Calculated properties

At the LAK level, NaCl-type copper(I) chloride (remark: without LO-TO splitting) shows a top zone-centre optical mode of 87 cm^-1. In experiments on CuCl (F-43m), the highest zone-centre phonon is 166 cm⁻¹ (4.2 K, inelastic neutron scattering). At the PBEsol level, rhombohedral Ta2CrC2 (R-3m) (spins ferromagnetic) shows a lattice parameter along the a axis of 3.096 Å, a unit cell dimension c of 20.94 Å, a mass density of 12.55 g/cm3 and a mean distance to the closest neighbouring atom of 2.113 Å. According to SevenNet-l3i5 (machine-learned potential), trigonal cadmium germanium nitride (P3m1) has a C44 of 44.48 GPa. According to PET-MAD-S 1.6 (machine-learned potential), tetragonal SnSiC2 (I-42d) has a K0 of 177 GPa.